Simulation summary

BaSrGa4 (Pmmm) / DFT (PBE) / mean density of states in a window of roughly ±0.2 eV centred on EF: 0.484 states/eV per atom / Voigt–Reuss–Hill shear modulus: 27.82 GPa / Hill-averaged Young's modulus: 67.34 GPa
Si4TiWZr2 (Pm) / DFT (PBE) / calculated band-gap energy: 0.00 eV
Al3GaO6 (R3), ε_biax = +1.6% in the (0001) plane / DFT (PBE) / calculated direct gap Eg,dir: 4.198 eV [measured: Al3GaO6 (alloy, R-3c): band gap = 7.88 eV (film, XPS energy-loss onset)]
SnSSe (C2/m) / PBE+D3(BJ) / volume: 24.1 Å3/atom
TaWSe4, sheet, +2% uniaxial strain in its plane, at right angles to a shortest lattice vector, other dimensions held / DFT (PBEsol) / workfunction: 5.40 eV
Zr4CN3 (R-3m), -1.2% biaxial strain in the (0001) plane / DFT (PBEsol) / mean density of states in a window of roughly ±0.2 eV centred on EF: 0.285 states/eV per atom / strain energy: 5.549 meV per atom / mean in-plane stress σ∥ (positive = tensile): -6.099 GPa
As2Nb3P2Ta (Pmm2), ε_biax = -3.6% in the (001) plane / DFT (PBEsol) / strain energy: 50.34 meV per atom / mean in-plane stress σ∥ (positive = tensile): -13.65 GPa
AlAs2B3N2 (Pmm2), using the AlB3N2P2 cell parameters / rVV10 (remark: doubtful: this method may have relaxed the cell to another structure than the given one) / mean NN distance: 1.623 Å / mean first-shell distance ⟨R⟩ for the As site: 1.890 Å
Zn3Sn5O8 (P4mm) / PBEsol+D3 (remark: doubtful: it includes the strain energy of another functional's geometry) / ΔEf: -1.33 eV/atom
In2SSe (R3m) / PET-MAD-S 1.6+D3(BJ) (machine-learned potential) (remark: without LO-TO splitting) / highest optical phonon frequency at Γ: 276 cm-1
NiO6Zn5 (P3m1), (0001) biaxial strain, ε∥ = +2%, ε⊥ = 0 / rigid-ion Morse (force field) / strain energy: 9.559 meV per atom / mean in-plane stress σ∥ (positive = tensile): 6.256 GPa
GaIn3PSb3 (Pmm2), ε_biax = +0.75% in the (001) plane / MACE-MPA-0 (machine-learned potential) (remark: without LO-TO splitting) / highest optical phonon frequency at Γ: 276 cm-1
SnGe2SiO8 (C2/m), +1% uniaxial strain along [001] / MACE-MPA-0 (machine-learned potential) / volume: 10.0 Å3/atom
Hf2N2ClBr, sheet / HSE06@PBE (remark: doubtful) / IP: 7.05 eV
pyrochlore AgTaO3 (Fd-3m), +2.4% biaxial strain in the (110) plane, other dimensions held / r2SCAN meta-GGA / mean in-plane stress σ∥ (positive = tensile): 7.310 GPa
AgInSe2 (P3m1) / PET-OMat-S (machine-learned potential) / lowest optical phonon frequency at Γ (imaginary shown as negative): 32.44 cm-1